According to HSE06@PBE, Al2PAs (P3m1) (-1.5% biaxial strain in the (11-20) plane) has a theoretical minimum direct band gap of 2.493 eV.
According to HSE06@PBE, GeSi2N4 (#160) ((11-20) in-plane biaxial strain of +3.6%, no out-of-plane cell relaxation) has a theoretical minimum direct band gap of 3.523 eV.
At the PBE+D3(BJ) level, HfTiS4 (#164) (remark: doubtful: the gap is so narrow that the bands may be crossed or inverted) shows a theoretical minimum direct band gap of 0.363 eV.
According to HSE06, beta-Si3N4 (#176) (relaxed from P63) has a theoretical minimum direct band gap of 5.935 eV. Experimentally, Si3N4 (Fd-3m) has a band gap of 5.05 eV.
According to PBEsol, Pb2ZrSnO6 (#99) has a theoretical minimum direct band gap of 2.514 eV.
According to r2SCAN+D3(BJ), 8H-SiC (-1.5% strain applied along the [0001] axis) has a theoretical minimum direct band gap of 3.276 eV. Experimentally, unstrained SiC (cubic, F-43m) has a smallest direct gap of 6.0 eV (300 K).
At the RPBE level, RbAu (#221) ((001) biaxial strain, ε = +1.5%) shows a theoretical minimum direct band gap of 2.150 eV.
At the HSE06 level, w-BAs shows a theoretical minimum direct band gap of 3.088 eV. In experiments on BAs (F-43m), the smallest direct gap is 4.12 eV (298 K, ellipsometry).
At the GW (G0W0 from PBEsol) level, SnSiO4 (#216) shows a theoretical minimum direct band gap of 5.904 eV.
According to HSE06, NaLi2CuTiSe4 (#111) ((001) biaxial strain, ε = -1%) has a theoretical minimum direct band gap of 2.960 eV.
At the LDA level, Ge2SiN4 (I-42d) shows a theoretical minimum direct band gap of 2.727 eV.
At the PBE0@PBE level, Hf2GeSiO8 (#82) (under 3 GPa) shows a theoretical minimum direct band gap of 7.550 eV.